Computed values

When Si6C5Ge (P3m1) is calculated with SevenNet-0 (machine-learned potential), the formation enthalpy is -0.10 eV per atom. When Pt$_3$NiGeSi$_3$ (No. 6) (+0.8% (001) biaxial strain) is calculated with DFT-PBE, the longest Pt bond length in the first coordination shell is 2.981 angstrom and the (001) out-of-plane strain is -0.845 %. We ran DFT-PBE on WNbIr$_2$O$_8$ (No. 47) and found that its formation enthalpy is -1.54 eV per atom. We ran CHGNet 0.3.0+D3(BJ) (machine-learned potential) on HfZrS2TeSe (Pm) (-3.6% biaxial strain in the (001) plane) and found that its average volume per atom is 23.5 Å^3/atom. We ran DFT-PBE on Mg$_{10}$InPb (No. 189) and found that its formation enthalpy is -0.03 eV per atom. When MgSn$_3$O$_4$ (No. 6) is calculated with PW91 (remark: doubtful: it includes the strain energy of another functional's geometry), the formation enthalpy is -1.52 eV per atom. We ran revPBE+D3(BJ) on CuBiPCl (Pmn21) and found that its conduction-band effective mass is 0.24 mₑ. When Cd2Sb2Te5 (P-3m1) (+1.5% uniaxial strain along [11-20]) is calculated with PBE+D3(BJ), the lattice constant a is 4.281 angstrom, the D$_{calc}$ is 6.929 g/cc, the mean nearest-neighbor separation is 2.993 angstrom, the shortest center-to-vertex distance in the Cd coordination polyhedron is 2.987 angstrom and the longest Cd bond length in the first coordination shell is 3.022 angstrom. When gallium(II) sulfide (No. 160) is calculated with PBE+D3(BJ), the lowest ω$_{opt}$(Γ) (< 0 if imaginary) is 71.57 1/cm, the mean high-frequency relative permittivity is 6.585 and the zero-frequency electronic refractive index (directional average) is 2.566. In experiments on GaS (P63/mmc), the electronic permittivity is 7.2 (in the basal plane, at 295 K, by far-infrared transmission, on a single crystal) and the refractive index is 2.715 (at 633 nm). When a 2D sheet of arsenic (biaxial in-plane strain ε = -1%) is calculated with DFT-PBEsol (remark: doubtful), the WF is 3.93 eV. When GaAlBi2 (R3m) is calculated with MACE-MPA-0 (machine-learned potential), the formation enthalpy is 0.04 eV per atom. We ran DFT-PBEsol on ZrSe2 (P42/nmc) and found that its D$_{calc}$ is 5.924 g/cc, its mean nearest-neighbor separation is 2.675 angstrom, its lattice constant a is 4.595 angstrom, its unit cell dimension c is 6.616 angstrom and its ⟨d⟩ from the Se site to its 2 NNs is 2.675 angstrom. In experiments on ZrSe2 (hexagonal, P-3m1), the density is 5.48 g/cm³.